{"formula": "molybdenum tribromide", "sg": "No. 70", "experimental value": "MoBr3 (Pmmn): volume = 28.53 Å³/atom (diffraction)", "xc": "r²SCAN+U+rVV10", "atomic volume [Å³ per atom]": 29.1}
{"formula": "Pd2MnIn", "sg": "No. 225", "case": "double counting: fixed, kelvin: 600", "xc": "PBEsol+DMFT at 600 K with a fixed double counting, paramagnetic", "energy gap from paramagnetic DMFT [eV]": 0.0, "largest screened local moment along one axis from paramagnetic DMFT [Bohr magnetons]": 4.00, "largest equal-time local moment ⟨m_z²⟩^(1/2) from dynamical mean-field theory (DMFT) [Bohr magnetons]": 4.12}
{"formula": "BiRuO4", "sg": "P21", "xc": "r²SCAN+rVV10", "atomic volume [Å³ per atom]": 12.4}
{"formula": "hexagonal-diamond germanium(10-11)", "experimental value": "Ge (Fd-3m): surface energy = 1.06 J/m² ({111} implied)", "xc": "DFT-r2SCAN", "E_surf [J m⁻²]": 1.13}
{"formula": "LaAl3C3", "sg": "No. 194", "xc": "DFT-HSE06", "calculated band gap Eg [eV]": 0.00}
{"formula": "K2NaSbCl6", "sg": "P21/c", "xc": "HSEsol", "calculated lowest direct bandgap [eV]": 4.22, "calculated band gap including spin-orbit coupling [eV]": 3.97, "density [g/cm³]": 2.59, "energy relative to competing phases [meV/atom]": 10}
{"formula": "Mn5OsIrGa", "sg": "Pmm2", "xc": "r²SCAN with spin-orbit coupling in second variation", "r2SCAN orbital moment on the atom with the largest magnetic moment [Bohr magnetons]": 0.029}
{"formula": "molybdenum pentoxide", "sg": "No. 2", "xc": "r²SCAN+U", "modulus of rigidity [GPa]": 30, "E-modulus [GPa]": 72}
{"formula": "Ra2CaMoO6", "sg": "Fm-3m", "xc": "DFT-HSE06", "calculated lowest direct bandgap [eV]": 3.49}
{"formula": "Cd3InCr8AsSe3S12", "sg": "No. 6", "xc": "DFT-HSE06", "calculated lowest direct bandgap [eV]": 1.40}
{"formula": "NaFeCr2O8", "sg": "No. 12", "xc": "r²SCAN+U", "modulus of rigidity [GPa]": 29, "E-modulus [GPa]": 70}
{"formula": "YCo3Ti2N4", "sg": "No. 10", "xc": "DFT-r2SCAN", "density [g/cm³]": 6.44, "energy relative to competing phases [meV/atom]": 208, "cohesive energy (E_coh) [eV per atom]": 5.68, "Fermi-level density of states [per eV per atom]": 0.33}